Simulation summary

- monoclinic CuNi2O3 in C2/m: r2SCAN+U calculated density 6.74 g/cm3, energy relative to competing phases 31 meV atom⁻¹
- orthorhombic Ga2O3 in I212121: r2SCAN+U calculated density 5.97 g/cm3 [experiment: Ga2O3 (α, corundum, R-3c): density = 6.4666 g/cm³]
- orthorhombic AlGe4 in Cmmm: r²SCAN E_f 0.0 eV per atom
- (02-21) rhombohedral V6CSb2Te2 surface in R-3m: PBEsol work function Φ 4.0 eV
- cubic CoAs2 in Pa-3: derived from a Pourbaix diagram (r2SCAN, with tabulated energies of ions and oxides) maximum Pourbaix decomposition energy per Co atom at pH 0 from −0.2 to 0.2 V 1.98 eV
- (11-23) rhombohedral NaClF2 surface in R-3m: r²SCAN surface energy σ 0.2 J/m2
- (111) orthorhombic Mn2C surface in Pbcn: r²SCAN surface energy σ 1.9 J/m2
- rhombohedral Hf2TaMoMn5 in R-3m: r²SCAN calculated density 10.91 g/cm3, energy relative to competing phases 71 meV atom⁻¹, atomisation energy per atom 4.82 eV per atom, density of states at the Fermi level 0.85 per eV per atom